- Ba₂ZrTiO₆ (P4mm, tetragonal), -1.5% equibiaxial strain in (001): DFT-PBEsol out-of-plane strain normal to (001) 1.284 %
- Ta₂WMo₂ (Fmmm, orthorhombic), +1.6% strain along [001], no Poisson relaxation: DFT-PBE density of states within about 0.2 eV of the Fermi energy 0.565 states/eV per atom
- A15 triniobium tin: TPSS density of states within about 0.2 eV of the Fermi energy 1.460 states/eV per atom
- strontium cyanamide (SrCN₂) (R-3m, rhombohedral): revPBE (remark: doubtful) density of states within about 0.2 eV of the Fermi energy 0.111 states/eV per atom
- GeSi₃O₈ (Cmmm, orthorhombic), +2.25% shear, axes [010] and [001]: HSE06@PBE calculated smallest direct gap 5.918 eV
- body-centered cubic vanadium: WC density of states within about 0.2 eV of the Fermi energy 1.711 states/eV per atom, mean carrier speed at the Fermi energy 4.089 10⁵ m/s, G_H 33.23 GPa, VRH-averaged elastic modulus E 94.40 GPa, c11 290.0 GPa, c12 151.5 GPa; vs experiment: shear modulus 46.4 GPa, Young's modulus 130 GPa (293 K), C11 228 GPa (single crystal, 298 K, adiabatic), C12 119 GPa (single crystal, 300 K)
- P₅Br₂ (R-3m, rhombohedral), at the lattice parameters of P₅I₂: PBE+D3(BJ) density of states within about 0.2 eV of the Fermi energy 0.570 states/eV per atom
- PtPdNi₂ (C2/m, monoclinic): EAM (force field) (remark: without LO-TO splitting) highest-frequency Γ mode without LO–TO splitting 264 cm^-1
- Sc₈InGaAl₂N₁₂ (P-1, triclinic), (001) biaxial strain, ε_∥ = -4.5%, ε_⊥ = 0: DFT-r2SCAN calculated smallest direct gap 0.961 eV
- BaSrTe2O6 (Pm), +2% biaxial strain in the (001) plane: DFT (LDA) a 4.389 angstrom, b 5.961 angstrom, length of lattice vector c 6.771 angstrom, theoretical density 5.633 g/cm³, mean distance to the closest neighbouring atom 2.042 angstrom, shortest center-to-vertex distance in the O coordination polyhedron 1.882 angstrom
- Al₄PSb₃ (P-4m2, tetragonal): DFT-PBEsol lowest zone-centre optic mode frequency (negative when imaginary) 54.37 cm^-1
- yttrium nickel borocarbide (YNi₂B₂C) (I4/mmm, tetragonal), (110) biaxial strain, ε_∥ = +3%, ε_⊥ = 0: DFT-PBE density of states within about 0.2 eV of the Fermi energy 0.531 states/eV per atom, strain energy 23.85 meV per atom, average in-plane stress (σ_xx + σ_yy)/2 (tensile > 0) 11.42 GPa
- B₂NP (P-6m2, hexagonal): SevenNet-l3i5+D3(BJ) (machine-learned potential) (remark: doubtful: it relaxed to a cell whose proportions differ from the given one's by over 8%) B_0 91 GPa
- Ga₂SbAs₃ (Imm2, orthorhombic): PET-MAD-S 1.6 (machine-learned potential) G_H 26.80 GPa, VRH-averaged elastic modulus E 66.48 GPa, Poisson's ratio (Voigt–Reuss–Hill average) 0.240, aggregate compressional wave velocity V_P 3.781 km/s, isotropic aggregate V_S 2.211 km/s, elastic Debye temperature θ_D 251.2 K
- HfGeSi2O8 (P2): LAK (remark: doubtful: it includes the strain energy of another functional's geometry) formation energy per atom -2.70 eV/atom
- HfCoNiSi₂ (I-4m2, tetragonal): DFT-PBE (remark: doubtful: it includes the strain energy of another functional's geometry) formation energy per atom -0.71 eV/atom
- Y₂Al₃BN₆ (Cm, monoclinic): DFT (LDA) orientationally averaged effective hole mass (harmonic average) 1.087 m0
- BaHf₃O₆ (P4/mmm, tetragonal), at the lattice parameters of BaTi₃O₆: RPBE density of states within about 0.2 eV of the Fermi energy 0.452 states/eV per atom
- indium nitride (InN), 1.5 GPa: DFT-PBEsol calculated E_gap 0.00 eV; vs experiment: InN (P63mc) at ambient pressure: band gap 0.7 eV (300 K, direct)
- ScCu₂AlO₄ (C2/m, monoclinic): DFT-PBEsol a 11.41 angstrom, b 3.025 angstrom, length of lattice vector c 5.293 angstrom, theoretical density 4.836 g/cm³, mean distance to the closest neighbouring atom 1.873 angstrom, conventional-cell β 98.71 deg
- AlB2-type ZrB2 (P6/mmm), -3.6% biaxial strain in the (0001) plane, other dimensions held: DFT-PBE density of states within about 0.2 eV of the Fermi energy 0.093 states/eV per atom, strain energy 57.02 meV per atom, average in-plane stress (σ_xx + σ_yy)/2 (tensile > 0) -26.07 GPa
- MgCdSn2O6 (Cm), -3% uniaxial strain along [100], other dimensions held: DFT-PBE (remark: doubtful) orientationally averaged effective hole mass (harmonic average) 5.374 m0
- Fe₂PtNi₉ (P4/mmm, tetragonal), +2% equibiaxial strain in (001): MACE-MPA-0 (machine-learned potential) strain energy 6.970 meV per atom, average in-plane stress (σ_xx + σ_yy)/2 (tensile > 0) 4.566 GPa
- ideal beta-cristobalite silica, +3.6% strain applied along the [001] axis: DFT-PBE cell volume per atom 17.8 Å^3/atom; vs experiment: unstrained SiO2 (Fd-3m): volume 15.04 Å³/atom (diffraction)